Task: estimate the r2SCAN+U result for Bi2Cu9Ti12O36 (P-3).
Answer: formation energy from the elements -2.4 eV per atom

Task: estimate the r2SCAN+rVV10 result for La6Sb2PSe3 (C2/m).
Answer: Im ε_inter at ħω = 3 eV 6.8 and Im ε_inter at ħω = 5 eV 7.4

Task: estimate the r2SCAN+U result for KLaMnWO6 (P21).
Answer: number of electrons in occupied 3d states per Mn atom 5.1, DOS-weighted average of E − E_VBM over occupied Mn 3d states -2.18 eV, number of electrons in occupied 5d states per W atom 3.0, DOS-weighted average of E − E_VBM over occupied W 5d states -5.30 eV, number of electrons in occupied 2p states per O atom 4.9 and DOS-weighted average of E − E_VBM over occupied O 2p states -3.36 eV

Task: estimate the DFT-r2SCAN result for SrB2O4 (Pbcn).
Answer: bandgap pressure coefficient α_P 88.5 meV/GPa, theoretical band-gap deformation potential dE_g/d ln V -5.43 eV, theoretical V(∂E_g^dir/∂V) -5.42 eV and bulk modulus under hydrostatic loading 61.4 GPa

Q: What does DFT-r2SCAN give for Li3GaP2 (Ibam)?
A: The theoretical band gap is 0.7 eV.
Experiment gives Li3GaP2 (Cmce) a band gap of 2.18 eV (powder, UV-Vis reflectance).

Task: estimate the DFT-r2SCAN result for AgIrVO6 (P-31c).
Answer: average partial charge on silver by Bader partitioning 1.04 e, average partial charge on iridium by Bader partitioning 2.19 e, average partial charge on vanadium by Bader partitioning 2.31 e and average partial charge on oxygen by Bader partitioning -0.92 e

Task: estimate the DFT-HSE06 result for UHfSe4 (C2/m).
Answer: theoretical min. direct gap 1.62 eV

Task: estimate the DFT-r2SCAN result for CaNiIO6 (P312).
Answer: size of the Ni NMR quadrupolar coupling C_Q 35.5 MHz, highest nuclear quadrupole resonance frequency of nickel 20.0 MHz, I-site V_zz 3.69 ×10²¹ V/m², EFG asymmetry parameter η at the I site 0.68, size of the I NMR quadrupolar coupling C_Q 61.4 MHz and highest nuclear quadrupole resonance frequency of iodine 17.1 MHz